DFT results

With r2SCAN, we obtain for RhAsSe (P213) (at a pressure of 5 GPa) a volume of 17.2 Å³ per atom.

Calculations on Sr2InTaO6 (C2/m) with r2SCAN yield a volume of 13.5 Å³ per atom. In experiments on it, the volume is 13.61 Å³/atom (diffraction).